Simulation summary

With r2SCAN, we obtain for W2Ag (Cmmm) a computed band gap of 0.0 eV. With HSE06@PBE, we obtain for ordered ZnS0.5Se0.25Te0.25 (P3m1) (10% unlike-species pairs, P3m1 ordering) a computed band gap of 1.1 eV. With PBE, we obtain for HfNbO6Pb2 (P4/mmm) (under biaxial strain of +1.5% in the (100) plane) a computed band gap of 0.0 eV. With rev-vdW-DF2, we obtain for ordered In0.75Al0.25Sb0.5As0.5 (C2) (under biaxial strain of +1.6% in the (100) plane) a computed band gap of 0.0 eV. With PBEsol, we obtain for La8S (P-62m) a computed band gap of 0.0 eV. As measured, unstrained MoTe2 (2H, P63/mmc) has a band gap of 1.0 eV. Calculations on 2H-molybdenum(IV) telluride (P63/mmc) (uniaxially strained by +1.5% along [11-20], zero transverse strain) with HSE06 yield a computed band gap of 1.1 eV. Calculations on P2Sr2Zn (Ibam) with PBE yield a computed band gap of 0.8 eV. With PBE, we obtain for FeMn2O3 (P-3m1) a computed band gap of 0.0 eV. With HSE06@PBE, we obtain for ordered ZnS0.75Se0.25 (P3m1) a computed band gap of 2.7 eV. Calculations on Pb2HfTiO6 (Amm2) with HSE06 yield a computed band gap of 3.8 eV. Calculations on SiTe6W6Zn (P-6) (constrained to the W6ZnSiSe6 lattice) with r2SCAN yield a computed band gap of 0.0 eV. In the lab, unstrained Zn2Zr (Fd-3m) shows a band gap of 0 eV (a metal, no gap). Calculations on Zn2Zr (Fd-3m) (constrained to the TaZn2 lattice) with optB88-vdW yield a computed band gap of 0.0 eV. With PW91, we obtain for B6Mo5 (Cmmm) (under biaxial strain of +3% in the (001) plane) a computed band gap of 0.0 eV. With r2SCAN+rVV10, we obtain for Ga3PSb2 (F222) a computed band gap of 0.2 eV. Calculations on SnTe2Zn (R-3m) (under an applied pressure of 2 GPa) with PW91 yield a computed band gap of 0.0 eV. Experimentally, unstrained LaAlO3 (perovskite, R-3c) has a band gap of 5.6 eV. With PBEsol+SOC, we obtain for cubic lanthanum aluminium oxide (applied [110]–[001] shear of +2.25%) a computed band gap of 3.3 eV. Calculations on GeMg3Sb6Si2 (P31m) with HSE06 yield a computed band gap of 0.0 eV. When unstrained TlCl (CsCl structure, Pm-3m) is measured, the band gap is 3.25 eV (4.2 K, indirect, X6+ to R6-). With HSE06@PBE, we obtain for TlCl (Fm-3m) (+0.75% uniaxial strain along [001]) a computed band gap of 3.3 eV. With PBEsol, we obtain for Hg2SSe (P3m1) (+2% uniaxial strain along [0001]) a computed band gap of 0.0 eV. Measurements on SSeW (P3m1) find an optical gap of 1.89 eV (film, 1 layer, 4 K, reflectance contrast and photoluminescence). With WC, we obtain for SSeW (P3m1) (under biaxial strain of +1.6% in the (0001) plane) a computed band gap of 0.5 eV. Calculations on strontianite (strontium carbonate) (Pnma) with HSE06@PBE yield a computed band gap of 6.5 eV. With r2SCAN+D3(BJ), we obtain for ordered Ge0.5Si0.5O2 (P63) a computed band gap of 5.1 eV. With SCAN, we obtain for HfMo2N3 (P-3m1) (constrained to the HfTa2N3 lattice) a computed band gap of 0.0 eV. With PBEsol, we obtain for Al6AuLa2Pt (Cm) (under an applied pressure of 2 GPa) a computed band gap of 0.0 eV. With PBEsol, we obtain for AlN5Ti4 (R-3m) a computed band gap of 0.0 eV. Measurements on WO3 (monoclinic) find a band gap of 2.6 eV (approximate value). With r2SCAN, we obtain for WO3 (P4/nmm) a computed band gap of 0.9 eV. Calculations on CN3Nb2Ta2 (P3m1) with SCAN yield a computed band gap of 0.0 eV. Calculations on ordered Mg0.75Zn0.25S0.75Se0.25 (Pmm2) (under biaxial strain of -1% in the (001) plane) with PBEsol yield a computed band gap of 2.5 eV. Calculations on potassium hexafluoromolybdate(III) (Fm-3m) (under an applied pressure of 10 GPa) with HSE06@PBE yield a computed band gap of 3.3 eV. Calculations on a 2D slab of Sb2SeTe2 (in-plane ε_xx = ε_yy = -0.5%) with PBEsol yield a computed band gap of 0.9 eV. Experimentally, MgO (Fm-3m) has a band gap of 8.0 eV (rock-salt, approximate value). With GW (G0W0@PBE), we obtain for B1 magnesium monoxide a computed band gap of 7.4 eV. Calculations on AsB3N2 (P63/mmc) with HSE06 yield a computed band gap of 0.0 eV.